- Sr3Pt4Ge2 (space group C2/m): r²SCAN+D3(BJ) average volume per atom 23 Å³ per atom
- tetragonal Co₂NiRh (space group No. 99): SevenNet-l3i5 (machine-learned potential) average volume per atom 12 Å³ per atom
- teepleite (BClH₄Na₂O₄): SevenNet-l3i5 (machine-learned potential) average volume per atom 11 Å³ per atom; vs expt.: volume = 10.64 Å³/atom (diffraction)
- Ba3Ag3AlCd2Ge6 (space group F222): PET-OMAD-S (machine-learned potential) average volume per atom 23 Å³ per atom
- tetragonal Ag₄CuLa₅ (space group No. 123): r2SCAN average volume per atom 27 Å³ per atom
- CoPd (space group P-6m2): MEAM (force field) average volume per atom 13 Å³ per atom
- Mg2HgSe3 (space group Cc): PBEsol average volume per atom 27 Å³ per atom
- orthorhombic GePbSi₄Sn₆ (space group No. 21): GFN1-xTB (tight binding) average volume per atom 29 Å³ per atom